DFT results

Crystal & Space group & Case & observed & Method & Remark & Result \\
\hline
Th3Al2 & P4/mbm & +3% biaxial strain in the (001) plane, other dimensions held & - & PET-MAD-S 1.6 (machine-learned potential) & - & strain energy 21.97 meV/atom; avg. in-plane stress (+ = tension) 4.043 GPa \\
Zn2V2Ta2O9 & P-3c1 & - & - & r2SCAN meta-GGA & - & maximum atom-resolved spin moment 2.510 Bohr magnetons \\
NiPt & P-6m2 & +3.6% uniaxial strain along [0001] & - & MEAM (force field) & - & strain energy 11.55 meV/atom; applied uniaxial stress (σ > 0 for tension) 7.659 GPa \\
TiCo2Hg & Fm-3m & on the lattice of TiCo2Sn & - & DFT (PBEsol) & doubtful & average DOS within approximately ±0.2 eV of the Fermi level 0.428 states/eV per atom \\
Ni4GeSi3 & Pm & +0.5% uniaxial strain along [100] & - & SevenNet-0 (machine-learned potential) & - & volume 12.6 A^3/atom \\
SnSSe & P3m1 & P3m1 order with 10% unlike pairs & - & rev-vdW-DF2 & - & total energy with respect to the P3m1 configuration with 20% unlike-atom pairs 0.023 meV/atom \\
GaB3P4 & P-43m & P-43m order & - & GFN1-xTB (tight binding) & - & volume 14.6 A^3/atom \\
CsCl-type ruthenium monosilicide & - & -2% biaxial strain in the (001) plane & - & PET-OMat-S (machine-learned potential) & - & strain energy 18.09 meV/atom; avg. in-plane stress (+ = tension) -11.69 GPa \\
Sr2Au2SiGe & Pmm2 & - & - & PET-OMat-S (machine-learned potential) & without LO-TO splitting & highest optical phonon frequency at Γ 289 cm-1 \\
ScPb2SbO6 & Imm2 & -2.4% biaxial strain in the (100) plane, other dimensions held & - & PET-MAD-S 1.6 (machine-learned potential) & - & strain energy 15.47 meV/atom; avg. in-plane stress (+ = tension) -8.189 GPa \\
orthorhombic NaTaO3 & Pnma & at 8 GPa & NaTaO3 (Pnma) at ambient pressure: volume 11.74 Å³/atom (diffraction) & PET-OMAD-S+D3(BJ) (machine-learned potential) & - & volume 10.9 A^3/atom \\
NaAgSe & P4/nmm & -0.75% biaxial strain in the (001) plane & - & MACE-MPA-0 (machine-learned potential) & without LO-TO splitting & highest optical phonon frequency at Γ 161 cm-1 \\